| Compound | Symmetry | Case | Functional | Result | experiment |
|---|---|---|---|---|---|
| Al<sub>3</sub>Pd<sub>4</sub>Hf | #166 | - | r2SCAN meta-GGA | unit-cell parameter a 4.413 angstrom; lattice parameter c 21.76 angstrom | - |
| ZrPt<sub>3</sub>TeSe<sub>7</sub> | #156 | - | r2SCAN+D3(BJ) | unit-cell parameter a 3.774 angstrom; lattice parameter c 22.19 angstrom | - |
| Rh<sub>5</sub>VSc<sub>2</sub>B<sub>2</sub> | #127 | - | r2SCAN meta-GGA | unit-cell parameter a 9.337 angstrom; lattice parameter c 3.041 angstrom | a = 9.278, c = 3.095 Å (298 K) |
| AlNbTiC | #164 | - | r2SCAN meta-GGA | unit-cell parameter a 3.080 angstrom; lattice parameter c 13.86 angstrom | - |
| Ti5TaIr2 | P-4m2 | Ru substituting for Ir, 1 in 8 | r2SCAN meta-GGA | unit-cell parameter a 5.029 angstrom; lattice parameter c 5.003 angstrom; average bond length at the dopant site (12 nearest neighbors) 2.808 angstrom; relative variation of the volume per atom 0.044 % | - |
| Sn<sub>3</sub>HfS<sub>7</sub>Se | #8 | Sb substitutional on S (Sb<sub>S</sub>) (site 5 of 7), 1 in 14 | r2SCAN+D3(BJ) | unit-cell parameter a 24.40 angstrom; b 3.689 angstrom; lattice parameter c 6.595 angstrom; average bond length at the dopant site (3 nearest neighbors) 2.821 angstrom; relative variation of the volume per atom 0.774 % | - |
| Sr2CoZnO2Se2 | Cm | - | r2SCAN meta-GGA | unit-cell parameter a 6.963 angstrom; b 4.017 angstrom; lattice parameter c 11.64 angstrom | - |
| InCu<sub>2</sub>Y<sub>2</sub> | #12 | - | r2SCAN meta-GGA | unit-cell parameter a 4.197 angstrom; b 13.97 angstrom; lattice parameter c 3.644 angstrom; volumetric mass density 6.522 g cm⁻³; average nearest-neighbor distance 2.737 angstrom; average distance from In to its 2 nearest neighbors 2.819 angstrom | - |
| silica (SiO<sub>2</sub>) | #12 | Fe substitutional on Si (Fe<sub>Si</sub>) (site 1 of 3), 1 in 12 | HSE06 hybrid DFT | unit-cell parameter a 10.34 angstrom; b 15.16 angstrom; lattice parameter c 9.056 angstrom; average bond length at the dopant site (4 nearest neighbors) 1.760 angstrom; relative variation of the volume per atom 0.218 % | - |
| Zn<sub>2</sub>HgSe<sub>3</sub> | #156 | - | r2SCAN meta-GGA | unit-cell parameter a 4.102 angstrom; lattice parameter c 20.49 angstrom | - |
| lithium sulfide (Li<sub>2</sub>S) | #62 | - | r2SCAN meta-GGA | unit-cell parameter a 6.291 angstrom; b 3.802 angstrom; lattice parameter c 7.223 angstrom | - |
| Ag<sub>2</sub>BeGeO<sub>4</sub> | #82 | Pb substitutional on Ag (Pb<sub>Ag</sub>) (site 2 of 2), 1 in 8 | r2SCAN meta-GGA | unit-cell parameter a 5.036 angstrom; lattice parameter c 7.646 angstrom; average bond length at the dopant site (4 nearest neighbors) 2.476 angstrom; relative variation of the volume per atom 2.678 % | - |
| Co3N | P6322 | As substituting for N, 25% As | DFT (PBEsol) | unit-cell parameter a 4.605 angstrom; lattice parameter c 4.430 angstrom; average bond length at the dopant site (6 nearest neighbors) 2.289 angstrom; relative variation of the volume per atom 8.084 % | - |
| platinum ditelluride (PtTe<sub>2</sub>) | #164 | Co substitutional on Pt (Co<sub>Pt</sub>), 1 in 9 | r2SCAN meta-GGA | unit-cell parameter a 4.020 angstrom; lattice parameter c 5.573 angstrom; average bond length at the dopant site (6 nearest neighbors) 2.578 angstrom; relative variation of the volume per atom -0.580 % | - |
| AgBa<sub>2</sub> | #157 | Cd substitutional on Ag (Cd<sub>Ag</sub>) (site 1 of 2), 1 in 9 | r2SCAN meta-GGA | unit-cell parameter a 9.081 angstrom; lattice parameter c 5.389 angstrom; average bond length at the dopant site (9 nearest neighbors) 3.662 angstrom; relative variation of the volume per atom 0.962 % | - |
| skutterudite iridium triarsenide | - | Ru substitutional on Ir (Ru<sub>Ir</sub>), 1 in 8 | r2SCAN meta-GGA | unit-cell parameter a 8.511 angstrom; average bond length at the dopant site (6 nearest neighbors) 2.436 angstrom; relative variation of the volume per atom -0.097 % | - |
| Sn7SiGe8 | P1 | - | r2SCAN meta-GGA | unit-cell parameter a 4.277 angstrom; b 7.419 angstrom; lattice parameter c 14.64 angstrom | - |
| Hf2Ta2NbC5 | I4/mmm | - | r2SCAN meta-GGA | unit-cell parameter a 3.206 angstrom; lattice parameter c 22.62 angstrom | - |
| potassium cyanamide (K<sub>2</sub>CN<sub>2</sub>) | #12 | - | HSE06 hybrid DFT | unit-cell parameter a 5.791 angstrom; b 5.733 angstrom; lattice parameter c 5.830 angstrom; volumetric mass density 2.148 g cm⁻³; average nearest-neighbor distance 1.853 angstrom; angle between the a and c axes of the conventional cell 109.3 deg | a = 5.762, b = 5.669, c = 5.756 Å (X-ray diffraction, on the paper's own axes) |
| α-germanium telluride | #160 | Be substitutional on Ge (Be<sub>Ge</sub>), 1 in 16 | r2SCAN meta-GGA | unit-cell parameter a 4.167 angstrom; lattice parameter c 11.25 angstrom; average bond length at the dopant site (6 nearest neighbors) 3.053 angstrom; relative variation of the volume per atom 0.318 % | - |
| Ni<sub>4</sub>YbB | #191 | Pd substitutional on Ni (Pd<sub>Ni</sub>) (6-fold site), 1 in 24 | DFT (PBEsol) | unit-cell parameter a 4.922 angstrom; lattice parameter c 6.861 angstrom; average bond length at the dopant site (6 nearest neighbors) 2.512 angstrom; relative variation of the volume per atom 1.240 % | - |
| ZrFeF<sub>6</sub> | #225 | O substitutional on F (O<sub>F</sub>), 16.7% O | r2SCAN meta-GGA | unit-cell parameter a 7.992 angstrom; average bond length at the dopant site (2 nearest neighbors) 1.853 angstrom; relative variation of the volume per atom -4.294 % | - |
| Ga<sub>8</sub>TeSe<sub>4</sub>S<sub>3</sub> | #156 | Cd substitutional on Ga (Cd<sub>Ga</sub>) (site 1 of 8), 1 in 24 | r2SCAN+D3(BJ) | unit-cell parameter a 3.750 angstrom; lattice parameter c 31.60 angstrom; average bond length at the dopant site (4 nearest neighbors) 2.549 angstrom; relative variation of the volume per atom -0.104 % | - |
| VHf<sub>4</sub>S<sub>8</sub>Se<sub>2</sub> | #8 | - | r2SCAN+D3(BJ) | unit-cell parameter a 22.09 angstrom; b 3.621 angstrom; lattice parameter c 8.551 angstrom; volumetric mass density 5.897 g cm⁻³; average nearest-neighbor distance 2.493 angstrom; angle between the a and c axes of the conventional cell 103.8 deg | - |